DFT results

According to r²SCAN+rVV10, trigonal Li₂MnTeO₆ in P3̄1c has a B_0 of 100 GPa.
According to constrained RPA (on r²SCAN's bands without spin), ScCrO4 in I41/amd (bands: r2scan) has a partially screened Coulomb interaction U of the frontier d bands (cRPA) of 3.2 eV, a cRPA Hund's coupling J for the frontier d bands of 0.37 eV, a U_cRPA/W for the frontier d states of 2.71 and a ratio of the intersite electron-transfer energy cost to the hopping-induced orbital broadening of 3.33.
According to DFT-r2SCAN, NaAl3V2O9 in P-3 (remark: the magnetic order is undecided) has a largest local moment of 1.44 Bohr magnetons and a saturation magnetic polarisation J_s of 0.16 T.
According to DFT-r2SCAN, orthorhombic RbScTi₂O₆ in Cmcm has a V/N of 14.5 Å³ per atom.
At the DFT-HSE06 level, rhombohedral LiNdSeS in R3m (remark: 4f levels left out) shows a calculated band-gap energy of 2.41 eV.
At the DFT-r2SCAN level, hexagonal HfTa₂W₂C₅ in P6₃/mmc shows a ΔE_f of -0.44 eV atom⁻¹.
According to r²SCANh, orthorhombic BiTh₂ON in Cmme has a ΔE_f of -2.43 eV atom⁻¹.
In the lab, Tl2PbHfS4 (C2/c) shows a volume of 25.19 Å³/atom (296 K, diffraction). At the r²SCAN+rVV10 level, monoclinic Tl₂PbHfS₄ in C2/c shows a V/N of 25.2 Å³ per atom.
According to DFT-r2SCAN, monoclinic CuAuSe₄ in P2₁/m has a net magnetization of 0.00 μB per atom.
According to DFT-PBE, tetragonal Hf₂Ga₇ in P4/mmm has a crystal density of 8.80 g/cm³, a cohesive energy per atom of 3.77 eV atom⁻¹ and a DOS at the Fermi level of 0.36 per eV per atom.
Measurements on BiOBr (P4/nmm) find a volume of 20.64 Å³/atom (diffraction). At the DFT-PBE level, rhombohedral BiOBr in R3̄m (non-spin-polarized) shows a V/N of 25.9 Å³ per atom.
At the r²SCAN+U level, monoclinic CsFe₂O₄ in C2 shows a V/N of 19.3 Å³ per atom.